First-principles data

BEEF-vdW predicts that RuCo2Ni in P4/mmm, tetragonal has a DOS within ~0.4 eV of EF of 1.290 states/eV per atom, a near-EF spin polarization of -12.04 % and a largest local magnetic moment (spin contribution) of 1.625 μB.
vdW-DF-cx gives a Fe_Cu center (site 4 of 5) in CoCu7 in P2/m, monoclinic (1 of 28 replaced) a DOS within ~0.4 eV of EF of 0.550 states/eV per atom, a near-EF spin polarization of -41.96 %, a total spin moment ms of the cell of 8.309 μB and a largest local magnetic moment (spin contribution) of 2.663 μB.
PBEsol predicts that the (001) surface of LiInSi2O6 in C2/c, monoclinic (10.1 Å thick) has an E_surf of 1.31 J/m2.
HSE06 gives the (010) surface of Pd4CuSn in C2/m (8.6 Å film) (remark: doubtful: it includes the strain energy of another functional's geometry) an E_surf of 1.32 J/m2.
HSE06 predicts that an O_i[0] center in Mg6RhAg2 in P-3m1, trigonal (simulation box of 36 atoms) has a DOS within ~0.4 eV of EF of 0.297 states/eV per atom.
HSE06 gives As substituting for Te in CuZn2GaTe4 in I-42m (1 in 20) a calculated largest energy gap near the Fermi level of 1.586 eV and a calculated energy gap between occupied and unoccupied states of 0.000 eV.
WC predicts that Mg2Mo3O8 in P63mc (remark: doubtful: the cell's symmetry or starting geometry may have kept it from a lower structure) has a DOS within ~0.4 eV of EF of 0.078 states/eV per atom.
rev-vdW-DF2 predicts that the (001) surface of Ir5Rh4 in Immm (11.4 Å film) has a vacuum work function of 5.80 eV.
TM gives a Vac_Cd[0] center in CdHgZn2Se4 in Pmm2, orthorhombic (simulation box of 32 atoms) a calculated largest energy gap near the Fermi level of 0.747 eV and a calculated energy gap between occupied and unoccupied states of 0.000 eV.
BEEF-vdW predicts that the (010) surface of Y6C2N in C2/m (5.3 Å film) has a vacuum work function of 3.09 eV.
When ScTe (P63/mmc) is measured, a = 4.097, c = 13.602 Å (293 K, diffraction). r²SCAN gives ScTe in P6_3/mmc, hexagonal a lattice constant a of 4.132 Å and a unit-cell edge length c of 13.75 Å.
HSE06 gives an Al_Ge center (site 1 of 5) in Sn5Ge5Si2 in P3m1, trigonal (1 of 15 replaced) (remark: doubtful) a total spin moment ms of the cell of 0.500 μB and a largest local magnetic moment (spin contribution) of 0.036 μB.
BLYP predicts that the (100) surface of RbHS in Cmcm, orthorhombic (4.9 Å thick) has a CBM depth below vacuum of 1.35 eV.
r²SCAN gives a Ga_Si center (site 6 of 7) in SiGe in P1, triclinic (1 of 14 replaced) a lattice constant a of 3.912 Å, a b-axis lattice constant of 6.799 Å, a unit-cell edge length c of 11.84 Å, an average distance from the impurity site to the 4 nearest atoms of 2.422 Å and a relative change in mean atomic volume of 0.516 %.
MS-B86bl gives a Pb_Sc center in zircon-type ScVO4 (with 12.5% lead) a total spin moment ms of the cell of 1 μB and a largest local magnetic moment (spin contribution) of 0.314 μB.
mBEEF predicts that a Zn_Ni center (site 3 of 4) in Ni4Cu3Al7 in Amm2, orthorhombic (with 12.5% zinc) has a DOS within ~0.4 eV of EF of 0.275 states/eV per atom.
LDA predicts that a Mo_Si[0] center (10-fold site) in Mo3Si4 in I4/mmm, tetragonal (35-atom simulation cell, Mo-rich chemical potentials) (remark: doubtful: it includes the strain energy of another functional's geometry) has an E_f of 1.84 eV.
r2SCAN+SOC gives the (11-20) surface of LaPdAuAg in R3m, rhombohedral (4.6 Å thick) (remark: doubtful: it includes the strain energy of another functional's geometry) an E_surf of 1.04 J/m2.
SOGGA predicts that a Sc_Hf[0] center (next to 3 Hf, 1 Sc and 12 Zn) in ScHf3Zn8 in P3m1, trigonal (simulation box of 36 atoms) has a DOS within ~0.4 eV of EF of 0.868 states/eV per atom.
r²SCAN gives an O_N center (5-fold site) in Ca3MnN3 in Cmcm, orthorhombic (1 of 12 replaced) a total spin moment ms of the cell of 1 μB and a largest local magnetic moment (spin contribution) of 2.415 μB.
r²SCAN predicts that SrAg2Al2 in P4/nmm, tetragonal has a lattice constant a of 4.487 Å, a unit-cell edge length c of 10.92 Å, a volumetric mass density of 5.397 g/cm3, an average distance from each atom to its closest neighbor of 2.799 Å and a shortest nearest-neighbor distance of 2.624 Å.
r2SCAN+rVV10 gives a Vac_S[0] center (site 6 of 6) in Mo3SnS6Se2 in P3m1, trigonal (simulation box of 36 atoms) a DOS within ~0.4 eV of EF of 0.115 states/eV per atom.
TM predicts that a neutral O interstitial in TaCr3Al2C2 in P3m1 (32-atom cell) (remark: doubtful: the average over energy may be far from the value at the Fermi level itself, and can even change the other way) has a DOS within ~0.4 eV of EF of 0.698 states/eV per atom.
r²SCAN predicts that an O_i[0] center in CsCu4S3 in P4/mmm, tetragonal (simulation box of 32 atoms) has a greatest distance moved by any host atom of 0.245 Å.
BEEF-vdW gives a Fe_Al[0] center (next to 10 Fe) in Fe10GaAl5 in C2, monoclinic (simulation box of 32 atoms) (remark: doubtful: the cells may differ in a second way, such as a distortion that only some of them made, so their differences needn't come from the stated change) a DOS within ~0.4 eV of EF of 0.745 states/eV per atom, a near-EF spin polarization of -41.45 %, a total spin moment ms of the cell of 45.61 μB and a largest local magnetic moment (spin contribution) of 2.601 μB.
PBEsol predicts that a neutral In interstitial in In3N2P in P1 (24-atom cell, from the pure elements) (remark: doubtful: it includes the strain energy of another functional's geometry) has an E_f of 3.35 eV.
HISS predicts that a Zr_i[0] center in Zr3Ti4As4 in Immm, orthorhombic (simulation box of 33 atoms) has a DOS within ~0.4 eV of EF of 0.382 states/eV per atom.
PET-OMAD-S (machine-learned potential) predicts that a neutral Cu vacancy (site 1 of 3) in Sr2Cu4Ga3Sn in P-4m2 (30-atom cell, from the pure elements) has an E_f of 0.53 eV.
r²SCAN gives the (110) surface of ZrAlMoN3 in I4mm, tetragonal (4.3 Å thick) an E_surf of 1.32 J/m2.
AM05 predicts that a neutral Ba vacancy (site 2 of 5) in Ba3Ge4 in Cmmm (28-atom cell) has a calculated energy gap between occupied and unoccupied states of 0.000 eV.
PBEsol gives a Sc_Pd[0] center (site 3 of 5) in ScPd12Sn3 in P4/mmm, tetragonal (simulation box of 32 atoms) a DOS within ~0.4 eV of EF of 0.409 states/eV per atom.
rVV10 predicts that a sheet of BiSb5Se6Te3 in Cm (1 layer) has a formation energy from the elements of -0.12 eV atom⁻¹.